DFT results

[MACE-MPA-0 (machine-learned potential)] TiVMoCo in F-43m, #216: VRH shear modulus G = 72.97 GPa, modulus of elasticity (Hill average) = 194.5 GPa, elastic stiffness constant C11 = 321.3 GPa, elastic stiffness constant C12 = 130.3 GPa, elastic stiffness constant C44 = 60.89 GPa, isotropic Poisson ratio (VRH) = 0.333
[MS2] CaAgCu4 in F-43m, #216 (remark: doubtful: it includes the strain energy of another functional's geometry): ΔH_f = -0.08 eV per atom
[DFT-r2SCAN] ordered Sn0.25Si0.75 in P-6m2, #187: elastic stiffness constant C33 = 183.0 GPa, elastic stiffness constant C44 = 41.14 GPa, isotropic Poisson ratio (VRH) = 0.244, hardness (Vickers, empirical estimate) = 7.070 GPa, longitudinal sound velocity v_l (polycrystalline) = 6.203 km/s, transverse elastic wave velocity in the polycrystal = 3.609 km/s
[LDA+SOC] LaPd2Si in R-3m: density of states within about 0.2 eV of the Fermi energy = 0.520 states/eV per atom, mean magnitude of the group velocity on the Fermi surface = 5.624 10⁵ m/s
[GFN1-xTB (tight binding)] ordered W0.25Mo0.75Se2 in P-6m2, #187 (remark: doubtful: it relaxed to a cell whose proportions differ from the given one's by over 8%): cell volume per atom = 19.7 Å^3/atom
[vdW-DF-cx] Mg3Ir2RhSn3 in P-62m, #189: density of states within about 0.2 eV of the Fermi energy = 0.482 states/eV per atom
[OFR2] Ga3BP4 in P-4m2, #115, biaxially strained by +1.5% in the (001) plane: calculated minimum direct band gap = 0.818 eV
[MACE-MPA-0+D3(BJ) (machine-learned potential)] ScIn2AlO6 in C2/m, #12: VRH shear modulus G = 82.23 GPa, modulus of elasticity (Hill average) = 212.4 GPa, isotropic Poisson ratio (VRH) = 0.291, longitudinal sound velocity v_l (polycrystalline) = 6.884 km/s, transverse elastic wave velocity in the polycrystal = 3.736 km/s, Debye temperature derived from elastic moduli = 554.6 K
[DFT-PBEsol] WAlO4 in Cmmm, #65, biaxially strained by -2% in the (001) plane: lowest optical-branch frequency at the BZ center (negative for an imaginary mode) = 122.2 cm⁻¹
[DD-RSH-CAM] BaSr4N2S2 in C2/m, #12: calculated energy gap = 2.13 eV
[DFT (LDA)] CaZnAsN in P4/nmm, #129: cell volume per atom = 16.4 Å^3/atom
[DFT-r2SCAN] Cs3TaS2Se2 in Fmm2, -1% biaxial strain in the (001) plane: cell volume per atom = 38.9 Å^3/atom
[DFT-HSE06] MgAs2O6 in P-31m, #162, [11-20] axis strained uniaxially by -1.6%: lowest optical-branch frequency at the BZ center (negative for an imaginary mode) = 204.3 cm⁻¹
[DFT-r2SCAN] ordered W1.5Mo1.5Ru in P-4m2, #115: calculated energy gap = 0.00 eV
[HSEsol] SbTe5 in P2/m: cell volume per atom = 31.4 Å^3/atom
[MACE-MPA-0 (machine-learned potential)] ordered Ba2Sb0.5P0.5 in P4/mmm, #123 (remark: without LO-TO splitting): highest Γ-point phonon frequency = 151 cm⁻¹
[DFT-r2SCAN] Ac4N2Se3 in C2/m, #12: bulk elastic modulus = 37 GPa
[HSE06+D3(BJ)] ordered Ba0.5Ca0.5I0.25Br1.75 in Cm, #8: m_e* = 0.56 m_e
[DFT-PBEsol] Mg2ZrPd in P4/mmm: bulk resistivity × MFP, c direction = 12.41 10⁻¹⁶ Ω m²
[DFT-PBEsol] KInCl3 in R3, #146, biaxially strained by -1% in the (0001) plane: calculated energy gap = 1.86 eV
[DFT-r2SCAN] ordered Mo0.25W0.75O3 in Pm, #6, biaxially strained by -0.8% in the (001) plane: lowest optical-branch frequency at the BZ center (negative for an imaginary mode) = -77.03 cm⁻¹
[r2SCAN+SOC] CaZrNb2B8 in Immm, #71: density of states within about 0.4 eV of the Fermi energy = 0.154 states/eV per atom
[DFT-r2SCAN] YPdAl2 in Cmcm, #63: cell volume per atom = 19.0 Å^3/atom
[MACE-MPA-0 (machine-learned potential)] LiBaSeH in P4/nmm: elastic stiffness constant C11 = 53.20 GPa, elastic stiffness constant C12 = 54.25 GPa, elastic stiffness constant C13 = 0.67 GPa, elastic stiffness constant C33 = 44.13 GPa, elastic stiffness constant C44 = -7.05 GPa
[TM] ordered Mo1.5W0.5IrCu in C222, #21 (remark: doubtful: it includes the strain energy of another functional's geometry): mixing energy relative to W2IrCu and Mo2IrCu in the I4/mmm structure = -2.618 meV per atom
[HISS+SOC] CdGeP2 in I-42d, on the lattice of CdGeAs2: calculated energy gap = 1.22 eV [experiment: unstrained CdGeP2 (chalcopyrite, I-42d): band gap = 1.8 eV (298 K)]
[optB88-vdW] Ga2AlN2P in Imm2, #44, biaxially strained by +2.4% in the (001) plane: calculated minimum direct band gap = 0.488 eV
[optPBE-vdW] V4Fe3Co3Al2 in I4/mmm, #139: density of states within about 0.4 eV of the Fermi energy = 1.043 states/eV per atom, spin polarization around the Fermi energy = 31.22 %, largest atomic spin magnetic moment = 1.227 μ_B, mixing energy relative to V2Fe3Al and V2Co3Al in the P4/mmm structure = 4.617 meV per atom
[DFT-r2SCAN] ordered In0.8Al0.2As0.6Sb0.4 in R3m, #160, biaxially strained by +1.5% in the (0001) plane: length of lattice vector a = 4.449 Å, unit-cell parameter c = 53.53 Å, D_calc = 5.181 g/cm3, mean nearest-neighbour distance = 2.668 Å, smallest first-neighbour distance of arsenic = 2.639 Å, longest As–neighbour distance in the first coordination sphere = 2.697 Å
[DFT-HSE06] ordered HfZr0.5Ti0.5Si in Fmm2, #42: cell volume per atom = 18.1 Å^3/atom
[r2SCAN+D3(BJ)] 3R-molybdenum diselenide in R3m, #160, [0001] axis strained uniaxially by -1.6% (remark: without LO-TO splitting): highest Γ-point phonon frequency = 354 cm⁻¹ [experiment: MoSe2 (2H, P63/mmc): highest zone-centre phonon = 353 cm⁻¹ (few layers, film, 2 layers, 300 K, confocal Raman)]
[rSCAN] LaFe2Al in R-3m, #166: density of states within about 0.2 eV of the Fermi energy = 0.691 states/eV per atom, mean magnitude of the group velocity on the Fermi surface = 3.245 10⁵ m/s, spin polarization around the Fermi energy = -19.22 %, largest atomic spin magnetic moment = 2.390 μ_B